First-principles data

- triclinic CuS2O7 (P-1): r²SCAN calculated min. direct gap 1.46 eV
- C10H14LiN5O3 (P-1): HSE calculated min. direct gap 5.05 eV, calculated energy gap including spin-orbit interaction 5.05 eV
- monoclinic MgAl4O7 (C2/c): HSE calculated min. direct gap 6.17 eV, calculated energy gap including spin-orbit interaction 6.17 eV
- Fr2HoAgBr6 (Fm-3m): HSE (remark: 4f levels left out) calculated min. direct gap 4.97 eV, calculated energy gap including spin-orbit interaction 4.39 eV, calculated minimum vertical band gap in the presence of SOC 4.89 eV
- orthorhombic NaTaSb2O8 (Cmmm): HSE calculated min. direct gap 3.44 eV, calculated energy gap including spin-orbit interaction 3.45 eV, calculated minimum vertical band gap in the presence of SOC 3.45 eV
- monoclinic C8H5NO (P21/c): r2SCAN+rVV10 calculated min. direct gap 2.91 eV; vs measured: C8H5NO (P21/c): optical gap = 1.7 eV (film, UV-vis absorption edge)
- monoclinic BaSrCa2Cl8 (P2/m): HSE calculated min. direct gap 6.70 eV, calculated energy gap including spin-orbit interaction 6.67 eV
- triclinic C12H8F6O3 (P-1): r2SCAN+rVV10 calculated min. direct gap 3.41 eV
- orthorhombic Sr3LaV2O8 (Amm2): HSE calculated min. direct gap 1.76 eV
- trigonal Sr3CoTi2O9 (P-3m1): HSE calculated min. direct gap 2.29 eV
- double perovskite Sr2NiIrO6 (P21/c): r2SCAN+U calculated min. direct gap 0.87 eV, calculated energy gap including spin-orbit interaction 0.69 eV
- Rb2Al2P2S9 (Pmn21): r2SCAN+rVV10 calculated min. direct gap 2.94 eV
- trigonal SrYAgBr6 (P-31c): HSE calculated min. direct gap 4.74 eV, calculated energy gap including spin-orbit interaction 4.65 eV
- trigonal CsNaAsH (P3m1): HSE calculated min. direct gap 1.87 eV, calculated energy gap including spin-orbit interaction 1.62 eV
- monoclinic Ga2HfBr4Cl2 (C2/m): HSE calculated min. direct gap 3.73 eV, calculated energy gap including spin-orbit interaction 3.51 eV, calculated minimum vertical band gap in the presence of SOC 3.70 eV
- trigonal CaAgIrF6 (P-31c): HSE calculated min. direct gap 3.91 eV, calculated energy gap including spin-orbit interaction 3.53 eV, calculated minimum vertical band gap in the presence of SOC 3.53 eV